At the r²SCAN level, magnesium fluoride in I4_1/amd shows a magnetic moment of 0.00 μ_B/atom.
According to r²SCAN's bands with HSE06's correction to the gap (with spin-orbit coupling), MgBeGeSe4 in I-4 (temperature: 300, carriers: holes, doping: 19) has a bandgap calculated with spin–orbit coupling (SOC) of 2.48 eV.
According to r²SCAN+rVV10, BaAu2P4 in Fddd has a ΔHf of -0.53 eV/atom.
According to Boltzmann equation in r²SCAN, hexagonal delafossite copper scandium oxide (temperature: 300) has a r2SCAN direction-averaged lattice thermal conductivity κL at room temperature of 23.9 W/(m·K).
According to DD-r²SCANH with spin-orbit coupling, Cs2LaAcO4 in P-3m1 has a DD-r2SCANH minimum direct gap minus fundamental gap of 0.00 eV.
According to r²SCAN+rVV10, Li2ZrTeO6 in R3 has an average volume per atom of 10.6 Å3/atom. Experimentally, it has a volume of 10.69 Å³/atom (diffraction).
At the GGA-PBE level, Cu2ZrIn in Fm-3m shows a magnetic moment of 0.00 μ_B/atom.
At the r²SCAN level, Ta2N3 in P-4m2 shows an e-ph-limited resistivity at room temperature, minimised over current direction of 46.85 μΩ cm, a resistivity anisotropy ρ_max/ρ_min of 4.33, a ρph(77 K) from Ziman's formula with r2SCAN of 8.60 μΩ cm, a temperature coefficient of the phonon-limited resistivity at room temperature in r2SCAN of 0.40 % per K, a r2SCAN Drude scattering time τ at room temperature of 4.8 fs and an intraband plasma energy at the r2SCAN level of 4.03 eV.
At the HSE level, chalcopyrite magnesium germanium phosphide shows a computed band gap of 2.10 eV. Experiment gives MgGeP2 (sphalerite, F-43m) a band gap of 2.0 eV.
At the r²SCAN level, molybdenum diselenide in P6_3/mmc shows an average electron effective mass of 0.51 m_e. Measurements on MoSe2 (1H monolayer, P63/mmc) find an electron mass of 0.8 m_e (monolayer, temperature dependence of Shubnikov-de Haas oscillation amplitude).
According to GGA-PBEsol, Li2Ag5In in I4/mmm has a 300 K nanowire resistivity for a square cross section 8 nm on a side of 18.5 μΩ cm.
According to HSE, Zn2GeSe4 in I-4 has a computed direct band gap of 2.02 eV.
According to r²SCAN+rVV10, KSr2Cl5 in I4/mcm has a ΔHf of -2.74 eV/atom.
At the linear response in r²SCAN level, PdH in P63mc shows an electron-phonon mass enhancement parameter λ of 0.54.
According to r²SCAN, of the electrons alone, at long wavelengths, HfBr2Cl2 in P2/c has a refractive index anisotropy (Δn) of 0.132 and a refr. index of 1.850.
According to r²SCAN, CaLaH5 in R-3m has an average volume per atom of 12.3 Å3/atom.